RbTlCu2I4 (I222) | r2SCAN meta-GGA | formation energy -0.78 eV atom⁻¹
RbAg3Te2 (P-3m1) | DFT (PBEsol) | formation energy -0.27 eV atom⁻¹
TiZrSn2P2 (P4mm) | DFT-LDA (remark: doubtful: it includes the strain energy of another functional's geometry) | formation energy -0.45 eV atom⁻¹
Zn2SiSeS3 (P1) | r2SCAN meta-GGA | formation energy -0.83 eV atom⁻¹
MnPtO4 (I4_1md) | r2SCAN meta-GGA (remark: not the ground state) | formation energy -1.30 eV atom⁻¹
ZrTiZn (P4/nmm) | r2SCAN+SOC | formation energy -0.18 eV atom⁻¹
ZrNbRu2 (P4/mmm) | PET-OMat-S (machine-learned potential) | formation energy -0.39 eV atom⁻¹
Au3PSSe3 (Cm) | r2SCAN+D4+SOC | formation energy 0.03 eV atom⁻¹
OsAlCl6 (R-3m) | r2SCAN meta-GGA (remark: not the ground state) | formation energy -1.06 eV atom⁻¹
V3Cr5 (P4/mmm) | DFT (PBEsol) | formation energy -0.09 eV atom⁻¹
K2LiScI3Br3 (Cm) | DFT (PBEsol) | formation energy -1.68 eV atom⁻¹
ZrSn3Te7Se (Pm) | HSE06 hybrid DFT (remark: doubtful: it includes the strain energy of another functional's geometry) | formation energy -0.29 eV atom⁻¹
Ti2Zr2GeSi (P4mm) | rev-vdW-DF2 (remark: doubtful: it includes the strain energy of another functional's geometry) | formation energy -0.44 eV atom⁻¹
InAg2Sb (R-3m) | DFT (PBEsol) | formation energy 0.10 eV atom⁻¹
Ca2HgF6 (Immm) | DFT-LDA | formation energy -3.56 eV atom⁻¹
LaCuRhGe2 (I-4m2) | WC | formation energy -0.69 eV atom⁻¹
MgZrGa6 (P4/mmm) | r2SCAN+D3(BJ) | formation energy -0.28 eV atom⁻¹
LaAl3 (lanthanum trialuminide) (Pmmn) | DFT-LDA | formation energy -0.40 eV atom⁻¹; vs measured: LaAl3 (P63/mmc): formation enthalpy = -176 kJ/mol (powder, direct calorimetry)
Cu2In2Sb (P-3m1) | MACE-MPA-0 (machine-learned potential) | formation energy 0.09 eV atom⁻¹
Rb2AgSb (Cmcm) | MACE-MPA-0 (machine-learned potential) | formation energy -0.39 eV atom⁻¹
SrAl2SnO6 (R3) | RPA@r2SCAN | formation energy -2.85 eV atom⁻¹
CaGa2O4 (calcium gallate) (P2_1) | r2SCAN meta-GGA | formation energy -2.45 eV atom⁻¹
NbWSe2Te2 (P-6m2) | rVV10 | formation energy -0.34 eV atom⁻¹
ZrNbGeS6 (P3m1) | rVV10 | formation energy -1.03 eV atom⁻¹